DFT results

PBEsol predicts that MoNiSi in F-43m, No. 216 has a net moment of 0.45 μB per atom.
MACE-MPA-0 (machine-learned potential) predicts that CoCuPd in P3m1, No. 156 has a volume of 13.1 Å³ per atom.
PBEsol gives Ga<sub>2</sub>InN<sub>3</sub> in Imm2, No. 44 (at 1 GPa) a volume of 12.5 Å³ per atom.
PBEsol gives CdHgSeTe in P3m1, No. 156 (-1.5% uniaxial strain along [0001]) (remark: without LO-TO splitting) a top optical phonon of 164 cm⁻¹.
PBEsol gives Al<sub>2</sub>AsInSb<sub>2</sub> in Imm2, No. 44 a hole mass (harmonic mean over directions) of 0.119 m_e.
PBE predicts that Ta2Se5 in I4/mmm has a density of 4.491 g/cm³, a mean distance to the nearest neighbour of 2.453 Å, a lattice constant a of 6.845 Å, a lattice constant c of 11.95 Å and a mean distance from the Se site to its 2 nearest neighbours of 2.472 Å.
PBEsol gives L12 AuCu3 in Pm-3m a density of states within about 0.2 eV of the Fermi level of 0.256 states/eV per atom, a shear modulus (Hill average) of 55.91 GPa, a Young's modulus (Hill average) of 151.1 GPa, an elastic constant C11 of 213.4 GPa, an elastic constant C12 of 147.9 GPa and an elastic constant C44 of 79.96 GPa. In experiments on it, the C11 is 190.7 GPa (single crystal), the C12 is 135 GPa (L1_2, single crystal, 298 K) and the C44 is 68 GPa (L1_2, single crystal, 298 K). In experiments on AuCu3 (fcc, Fm-3m), the Young's modulus is 114.74 GPa (polycrystal).
PET-OMAD-S+D3(BJ) (machine-learned potential) gives MgSbSe<sub>3</sub> in R-3, No. 148 a shear modulus (Hill average) of 21.77 GPa, a Young's modulus (Hill average) of 54.52 GPa, an elastic constant C11 of 83.63 GPa, an elastic constant C12 of 17.94 GPa, an elastic constant C13 of 18.50 GPa and an elastic constant C33 of 57.57 GPa.
PBEsol predicts that K<sub>2</sub>NiO<sub>2</sub> in I4/mmm, No. 139 (-2% biaxial strain in the (001) plane) has a volume of 18.8 Å³ per atom. Experiment gives unstrained K2NiO2 (I4/mmm) a volume of 20.06 Å³/atom (diffraction).
PBE+U predicts that Na2CoGaF7 in Imma has a lattice constant a of 7.292 Å, a lattice constant b of 10.40 Å and a lattice constant c of 7.612 Å.
HSE06 predicts that SnSiO4 in Cmmm (+1.6% biaxial strain in the (001) plane) has a computed band gap of 3.47 eV.
SevenNet-l3i5 (machine-learned potential) gives IrCo3Si4 in R3 an energy of formation of -0.61 eV per atom.